First-principles data

1. Li4Th2Bi2Te3 in R-3m: r2SCAN+D4 net magnetic moment μ 0.0 μ_B/atom
2. purple plague (gold dialuminide), H<sub>i</sub> center: r²SCAN interstitial hydrogen binding energy -1.05 eV, ΔV on adding one H atom 4.7 Å³
3. wurtzite AlN in P63mc: LDA average volume per atom 10 Å^3/atom; vs lab value: volume = 10.43 Å³/atom (diffraction)
4. Sr4Zn2Ta2O11 in Cm, (111) surface: r²SCAN (remark: perhaps lowered by a distortion) specific surface energy 0.8 J m⁻²
5. RbK2Tl2In2I7 in I4/mmm, No. 139: HSE06 average volume per atom 46 Å^3/atom
6. Ca8Sn2Te9 in R-3m: HSE06 calculated E<sub>gap</sub> 0.0 eV
7. NaPt<sub>4</sub>Si<sub>2</sub> in I4/mcm: a learned potential, on a structure that the potential relaxed and DFT didn't V<sub>MLIP</sub> (MLIP-relaxed geometry, not DFT-relaxed) 16.02 Å^3/atom, formation energy from a machine-learning potential on its own relaxed structure without DFT relaxation -0.446 eV per atom, ΔE<sub>MLIP</sub> vs. competing phases (MLIP-relaxed, not DFT-relaxed) 153 meV per atom
8. SrY<sub>3</sub>Ge<sub>4</sub> in Pmmn: r²SCAN compression modulus 64 GPa
9. Fe<sub>3</sub>Co<sub>2</sub>As<sub>4</sub> in Cm: r²SCAN formation energy from the elements -0.1 eV per atom
10. disilver telluride in P2<sub>1</sub>2<sub>1</sub>2<sub>1</sub>: r2SCAN+rVV10 volumetric mass density 8.45 g cm⁻³, energy above the lowest-energy combination of other phases -31 meV per atom, atomisation energy per atom 3.03 eV per atom, DOS(E<sub>F</sub>) 0.01 per eV per atom; vs lab value: Ag2Te (P21/c): cohesive energy = 2.82 eV per atom (heats of formation); Ag2Te (orthorhombic): density = 8.4 g/cm³ (298 K)
11. MoFe<sub>3</sub>Al<sub>2</sub> in P-3m1: HSE06 calculated E<sub>g</sub> (direct) 1.56 eV, calculated E<sub>g</sub>^SOC 1.24 eV
12. indium(III) tungstate in P2<sub>1</sub>3: PBEsol calculated E<sub>gap</sub> 4.5 eV
13. KNiBO3 in P213: r2SCAN+U volumetric mass density 3.30 g cm⁻³, energy above the lowest-energy combination of other phases 70 meV per atom
14. TlAl3Mo3O11 in P63mc, (10-12) surface: r²SCAN (remark: may be polar) specific surface energy 1.6 J m⁻²
15. ordered CdSn<sub>0.5</sub>Ge<sub>0.5</sub>N<sub>2</sub> in Pmn2<sub>1</sub>: HSE06 calculated E<sub>gap</sub> 1.0 eV
16. Cs<sub>3</sub>AsSe<sub>3</sub> in P2<sub>1</sub>3: HSE06+D3 average volume per atom 39 Å^3/atom
17. Li<sub>4</sub>Ta<sub>7</sub>PoO<sub>22</sub> in P1: r2SCANh net magnetic moment μ 0.0 μ_B/atom
18. V2Ru3Ir3 in P-6m2: r²SCAN net magnetic moment μ 0.0 μ_B/atom
19. GaVO4 in I-4: r²SCAN average volume per atom 19 Å^3/atom
20. LaAlN<sub>2</sub> in P3<sub>1</sub>21: r2SCAN+rVV10 shear modulus G 87 GPa, E 219 GPa
21. ZnO in Pmmn: DD-r2SCANH with spin-orbit coupling DD-r²SCANH E<sub>g</sub>(min. direct) − E<sub>g</sub>(fundamental) 0.08 eV
22. Ta<sub>2</sub>VN<sub>5</sub> (100) surface in Cmcm: r²SCAN specific surface energy 1.1 J m⁻²
23. PdCu<sub>47</sub>Ge<sub>6</sub> in P1: r²SCAN net magnetic moment μ 0.0 μ_B/atom
24. scandium monoselenide in R3m: r²SCAN volumetric mass density 5.03 g cm⁻³, energy above the lowest-energy combination of other phases 39 meV per atom, atomisation energy per atom 5.07 eV per atom, DOS(E<sub>F</sub>) 0.28 per eV per atom
25. MgTiPt6 in Fm-3m, (111) surface, slab: large: RPBE energy of hydrogen adsorption with the revised Perdew–Burke–Ernzerhof (RPBE) functional -0.56 eV, E<sub>ads</sub> of OH (RPBE) -0.65 eV, RPBE adsorption energy of H relative to that of OH 0.08 eV
26. Sr<sub>2</sub>PbBi<sub>2</sub>Si<sub>3</sub>O<sub>12</sub> in P2<sub>1</sub>/m: r²SCAN calculated E<sub>g</sub> (direct) 3.37 eV
27. YCo3Ni2 in P6/mmm: r²SCAN maximum on-site magnetic moment 1.87 μB, saturation magnetisation μ_0M_s 0.82 T, spin polarization ratio at the Fermi energy (absolute value) 68 %, lowest energy among non-FM spin configurations, referenced to FM 26 meV per magnetic atom
28. NaLa2OsO6 in P21/c, neutral O vacancy, O-rich: r²SCAN ΔE<sub>f</sub> 4.9 eV
29. Cs<sub>3</sub>Ba<sub>7</sub>N in P4/mbm: PBEsol volumetric mass density 3.34 g cm⁻³, DOS(E<sub>F</sub>) 1.72 per eV per atom
30. LuZrN2 in R-3m, (10-14) surface: RPA, on RPBE's structures RPA adsorption energy of CO -0.34 eV
31. Ca<sub>26</sub>ThC<sub>27</sub>Se<sub>9</sub> in P3m1: B3LYP formation energy from the elements -0.8 eV per atom
32. TlGaO<sub>2</sub> in I-42d: HSE06 calculated E<sub>g</sub> (direct) 3.47 eV